First-principles data

Task: estimate the r²SCAN result for Sc$_{2}$GaTe [C2/m, no. 12].
Answer: ρ 4.93 g cm⁻³, energy above the convex hull of competing phases 176 meV atom⁻¹, E$_{coh}$ per atom 4.14 eV per atom and total DOS at the Fermi energy 0.59 per eV per atom

Task: estimate the r²SCAN result for the (02$\bar{2}$1) face of Hf$_{2}$ZnAl$_{3}$ [R$\bar{3}$m, no. 166].
Answer: workfunction 4.1 eV

Q: What does r²SCAN give for a dilute Fe dopant in PtGe$_{2}$ [Pnnm, no. 58]?
A: The Fe solution enthalpy is 0.54 eV, the iron solution energy E$_{sol}$ at saturation is 0.64 eV, the lattice volume change per dissolved iron atom is -2.1 Å3 and the binding energy E$_{b}$ of the Fe–vacancy pair is 0.19 eV.

Task: estimate the r2SCAN+U (on a learned potential's structures, which DFT didn't relax again where its forces were small, with any size correction from that potential's own relaxations) result for Na3Cu2FeO6 [C2/m] (ion: Na, by: vacancy, directions: 1) (remark: here with no correction for the supercell's size).
Answer: Na vacancy migration barrier along the lowest-energy path 0.82 eV

Task: estimate the r²SCAN result for the (001) face of TaWNi$_{6}$ [Pmm2, no. 25] (remark: on the second side of (001), S next to Ni, H to Ni and W).
Answer: r2SCAN dissociative adsorption energy of H$_{2}$S (adjacent fragments) -2.27 eV

Q: What does r2SCAN+rVV10 give for the (0001) face of Bi$_{4}$As$_{2}$Te$_{3}$ [P$\bar{3}$m1, no. 164]?
A: The γ$_{surf}$ is 0.2 J/m².

Task: estimate the r2SCAN+rVV10 result for SrBi$_{2}$O$_{6}$ [P$\bar{3}$1m, no. 162].
Answer: volume 16 Å³ per atom
Experiment gives it a volume of 15.77 Å³/atom (diffraction).

Task: estimate the r²SCAN result for ZrMnGe$_{2}$ [Pbam, no. 55].
Answer: enthalpy of formation -0.5 eV per atom

Task: estimate the r2SCANh result for Li$_{2}$MnN$_{2}$ [P$\bar{3}$m1, no. 164].
Answer: calculated E$_{gap}$ 2.0 eV

Q: What does r²SCAN give for a neutral N vacancy (V$_{N}$) in Zr$_{2}$N [P4$_{2}$/mnm, no. 136]?
A: The ΔM$_{tot}$ per vacancy is 0.00 μB.

Q: What does r²SCAN give for UCoGa [P$\bar{6}$2m, no. 189]?
A: The volume is 17 Å³ per atom.

Task: estimate the r2SCAN+rVV10 result for Cu$_{2}$PdTe$_{6}$ [P2$_{1}$/c, no. 14].
Answer: net magnetization 0.0 μ_B/atom

Task: estimate the r²SCAN result for the (100) face of ordered Hf$_{0.5}$Zr$_{13.5}$Te$_{13}$ [Amm2, no. 38].
Answer: γ$_{surf}$ 1.3 J/m²

Task: estimate the r²SCAN result for BaAg$_{2}$Te$_{2}$ [Pnma, no. 62].
Answer: ρ 6.65 g cm⁻³, energy above the convex hull of competing phases -21 meV atom⁻¹ and E$_{coh}$ per atom 3.39 eV per atom

Q: What does HSE06+D3 give for Na$_{2}$PtS$_{2}$ [Cmc2$_{1}$, no. 36]?
A: The volume is 19 Å³ per atom.

Q: What does r²SCAN give for Sc16Ge15RuO56 [R-3m] (remark: the magnetic order is undecided)?
A: The net magnetization is 0.0 μ_B/atom.

Q: What does r²SCAN give for Ba$_{3}$Ge$_{2}$B$_{6}$O$_{16}$ [P$\bar{1}$, no. 2]?
A: The net magnetization is 0.0 μ_B/atom.

Task: estimate the r2SCAN+rVV10 result for TiCu$_{6}$Zn [C2/m, no. 12].
Answer: ρ 8.47 g cm⁻³, energy above the convex hull of competing phases 19 meV atom⁻¹, E$_{coh}$ per atom 4.00 eV per atom and total DOS at the Fermi energy 0.34 per eV per atom

Q: What does r2SCANh give for CaMg(AsO4)F [C2/c]?
A: The calculated E$_{gap}$ is 6.2 eV.

Task: estimate the r2SCAN+U (on a learned potential's structures, which DFT didn't relax again where its forces were small, with any size correction from that potential's own relaxations) result for BaVTeO$_{6}$ [P$\bar{3}$1c, no. 163].
Answer: interstitial Cu migration barrier along the lowest-energy path 0.47 eV

Q: What does r2SCAN+rVV10 give for the (211) surface of Mg4TeSe3 [P-43m]?
A: The γ$_{surf}$ is 0.8 J/m².

Task: estimate the r²SCAN result for the (11$\bar{2}$0) face of Sr$_{3}$Cu$_{8}$Sn$_{4}$ [P6$_{3}$mc, no. 186].
Answer: workfunction 3.1 eV

Task: estimate the r²SCAN result for Hg$_{3}$TeSe$_{2}$ [Cc, no. 9].
Answer: net magnetization 0.0 μ_B/atom

Task: estimate the LDA result for KAu$_{2}$Cd$_{3}$ [C2/m, no. 12].
Answer: enthalpy of formation -0.2 eV per atom

Task: estimate the r²SCAN result for the (111) face of MnP-type PdSn.
Answer: γ$_{surf}$ 1.0 J/m²

Q: What does r2SCAN+rVV10 give for Cu2CdGeTe3Se [Cm]?
A: The calculated E$_{gap}$ is 0.1 eV.

Task: estimate the r2SCAN+rVV10 result for K3NaHf2Se6 [C2/m] (no spin).
Answer: enthalpy of formation -1.6 eV per atom

Q: What does r²SCAN give for CaAg$_{3}$In$_{2}$ [C2/m, no. 12]?
A: The net magnetization is 0.0 μ_B/atom.

Q: What does r2SCAN+rVV10 give for ScV$_{3}$O$_{9}$ [P2$_{1}$, no. 4]?
A: The G is 70 GPa and the Young's modulus of elasticity is 180 GPa.

Task: estimate the r²SCAN result for CsAlO$_{2}$ [Fd$\bar{3}$m, no. 227].
Answer: G 53 GPa and Young's modulus of elasticity 135 GPa

Task: estimate the r2SCAN+U+rVV10 result for the (010) surface of KCo(C2H8N2)(CO3)2·H2O [P2/c] (no spin).
Answer: γ$_{surf}$ 0.2 J/m²

Task: estimate the r2SCAN+rVV10 result for the (102) face of PrAuSb$_{2}$ [P4/nmm, no. 129].
Answer: γ$_{surf}$ 0.9 J/m²